{"formula": "Hf4SnSiC2", "sg": "P-6m2", "xc": "DFT-r2SCAN", "cell volume per atom [A^3/atom]": 16}
{"formula": "SrCl2F8", "sg": "I422", "xc": "DFT-r2SCAN", "cell volume per atom [A^3/atom]": 16}
{"formula": "Pb3O2(OH)Cl", "sg": "Pmc2_1", "experiment": "volume 19.10 Å³/atom (diffraction)", "xc": "r2SCAN+rVV10", "cell volume per atom [A^3/atom]": 19}
{"formula": "Ti6Mn5Au", "sg": "Immm", "xc": "DFT-r2SCAN", "cell volume per atom [A^3/atom]": 15}